Computed values

GaPSe4 in P-42c, No. 112; PET-OMat-S+D3(BJ) (machine-learned potential) (remark: doubtful: it relaxed to a cell whose proportions differ from the given one's by over 8%); formation energy from the elements -0.24 eV/atom
ordered Hf0.75Ti0.25Se1.25Te0.75 in P3m1, No. 156, at p = 2 GPa; HISS; density of states within about 0.4 eV of the Fermi energy 0.160 states/eV per atom
Li2ZnSi in F-43m, No. 216; PET-OMat-S (machine-learned potential) (remark: without LO-TO splitting); highest optical phonon frequency at Γ 393 1/cm
MnCoRuSn in Pmmm, No. 47; HSE; magnetization M 1.32 μB/atom
LaPd2Ga in R-3m, on the lattice of LaPd2Sn; SCAN+rVV10; density of states within about 0.2 eV of the Fermi energy 0.523 states/eV per atom; average Fermi velocity 5.798 10⁵ m/s
LaAuTe2 in Pnnm, No. 58; evGW0@r²SCAN; theoretical Eg (direct) 2.111 eV
AgBS2 in Cc, No. 9, at p = 4 GPa; GW (G0W0@r²SCAN); theoretical E_gap 1.81 eV
TaFePtPd in I-4m2, No. 119, biaxially strained by +2% in the (001) plane; PET-OMat-S (machine-learned potential); strain energy per atom 8.137 meV/atom; mean in-plane normal stress in the tension-positive convention 4.125 GPa
NaGeAs in P3m1, No. 156; PBEsol+D3; Hill shear modulus 24.27 GPa; Hill-averaged Young's modulus 60.20 GPa; second-order elastic constant C11 96.50 GPa; second-order elastic constant C12 23.10 GPa; second-order elastic constant C13 17.99 GPa
C2HgN2 in I-42d, No. 122, at p = 1 GPa; r²SCAN+D3(BJ); volume per atom 18.6 Å³ per atom; vs lab value: C2HgN2 (I-42d) at ambient pressure: volume 20.90 Å³/atom (diffraction)
AgPtCuAl in Pmmm, No. 47; HISS; density of states within about 0.4 eV of the Fermi energy 0.278 states/eV per atom; Γ-point frequency of the computational cell's topmost phonon branch 251.2 1/cm
BaIn2S2Se2 in Cccm, No. 66; PET-OMAD-S (machine-learned potential); bulk modulus B0 29 GPa
AuCuHgSnS4 in I-4, No. 82; MACE-MPA-0 (machine-learned potential); volume per atom 23.3 Å³ per atom
RuIr7 in Fm-3m, No. 225; GGA-PBEsol; wavenumber of the lowest-lying optical phonon at the Brillouin zone centre (negative if imaginary) 111.1 1/cm
TaW in Cmme, No. 67; PET-OMAD-S (machine-learned potential) (remark: without LO-TO splitting); highest optical phonon frequency at Γ 194 1/cm
TaWV2S8 in Pmm2, No. 25, biaxially strained by +1.6% in the (010) plane; HSE06+D3(BJ); volume per atom 17.5 Å³ per atom